We ran PBEsol on Ti3Mn6Al2Si2 (R-3m, rhombohedral) and found that its B_0 is 204 GPa.
When MgSbTe3 (P-3m1, trigonal) (treated as non-magnetic) is calculated with r2SCAN+rVV10, the theoretical density is 5.62 g cm⁻³ and the E_coh per atom is 2.86 eV atom⁻¹.
When YPtTiTe5 (P21/m, monoclinic) is calculated with r2SCAN+rVV10, the V/N is 28.3 Å³ per atom.
We ran r2SCAN+rVV10 on FeTe4 (P21/c, monoclinic) and found that its V/N is 26.1 Å³ per atom.
When Y2O3 (P42/nmc) is calculated with the learned potential PET-MAD, at its own relaxed structure and not DFT's, the equilibrium volume predicted by a machine-learned interatomic potential is 15.40 Å³ per atom, the formation energy from a machine learning potential at its own optimized geometries is -3.743 eV atom⁻¹ and the machine-learned force field energy above the hull of competing phases at MLFF-optimised geometries is 151 meV per atom. In the lab, Y2O3 (Ia-3) shows a volume of 15.07 Å³/atom (298 K, diffraction). In the lab, Y2O3 (cubic, Ia-3) shows a formation enthalpy of -455.4 kcal/mol (298 K).
When MgS (I4/mcm) is calculated with r²SCAN, the V/N is 23.7 Å³ per atom. As measured, MgS (Fm-3m) has a volume of 17.61 Å³/atom (diffraction).
We ran r²SCAN on Co3O2F4 (P42/mnm, tetragonal) and found that its computed minimum direct band gap is 0.71 eV.
When Cu2Be2GeO5 (P2/c) is calculated with r²SCAN, the magnetic moment is 0.00 Bohr magnetons per atom.
When BiRhO3 (R3c) is calculated with r²SCAN, the shear modulus is 58 GPa and the Young's modulus (Y) is 155 GPa.
We ran r²SCAN on Ti2MnSb3 (P63/mmc) and found that its maximum local moment m_max is 3.96 Bohr magnetons, its μ_0M_s is 0.35 T, its abs(P(E_F)) is 6 % and its min(E_non-FM) − E_FM is 32 meV per magnetic atom.
When MnPd2Au2 (C2/m) is calculated with r²SCAN, the shear modulus is 45 GPa and the Young's modulus (Y) is 124 GPa.
When ZnGe2(NH3)2(CH3)2SeS3 (P1, triclinic) is calculated with HSE06, the V/N is 19.3 Å³ per atom.
We ran r²SCAN on V5Mn2Zn3 (Pmm2, orthorhombic) and found that its computed E_gap is 0.00 eV.
We ran r2SCAN+U+rVV10 on Zn2MnSnO6 (Pc) and found that its theoretical density is 6.14 g cm⁻³ and its ΔE vs. competing phases is 51 meV per atom.
We ran r²SCAN on Ba2Ag2WTe5 (P-3, trigonal) and found that its heat of formation is -0.80 eV atom⁻¹.
When VWSi2 (P1) is calculated with r²SCAN, the theoretical density is 9.14 g cm⁻³, the ΔE vs. competing phases is 125 meV per atom, the E_coh per atom is 5.80 eV atom⁻¹ and the N(E_F) is 0.54 per eV per atom.
We ran a test of r2SCAN+U's magnetic order (no splitting calculated) on Cu2ThO4 (P42/nnm) (remark: not an altermagnet) and found that its average altermagnetic spin splitting (HSE06) is 0.000 eV.
We ran r2SCAN+U on iron(III) titanate (Fe2TiO5) (Cc, monoclinic) and found that its maximum local moment m_max is 3.88 Bohr magnetons, its μ_0M_s is 0.00 T and its min(E_non-FM) − E_FM is -195 meV per magnetic atom.
When Ba5CAs2 (I41/a, tetragonal) is calculated with r²SCAN, the heat of formation is -0.81 eV atom⁻¹.
When ErYO2(SeO4) (P-1, triclinic) is calculated with r2SCAN+rVV10, the theoretical density is 6.28 g cm⁻³ and the ΔE vs. competing phases is -4 meV per atom.
We ran HSE06 on BaMn2N2 (I4/mmm, tetragonal) and found that its computed E_gap is 1.48 eV.
When MnPd4H (Cmmm, orthorhombic) (u: 5.1, double counting: fixed, bands: r2scan, kelvin: 600) is calculated with r2SCAN+DMFT at 600 K with U = 5.1 eV and a fixed double counting, the magnetic-ion PDOS normalized to the total DOS at the poorer DMFT gap edge (0 when the gap is absent or determined by a wide band) is 0.00 %.
We ran r²SCAN on Sr3MoTe5 (Amm2, orthorhombic) (remark: the magnetic order is undecided) and found that its maximum local moment m_max is 1.46 Bohr magnetons, its μ_0M_s is 0.00 T and its abs(P(E_F)) is 0.00 %.
When NaBiSn2Te4 (P4/mmm, tetragonal) is calculated with r2SCAN+rVV10, the computed E_gap is 0.00 eV.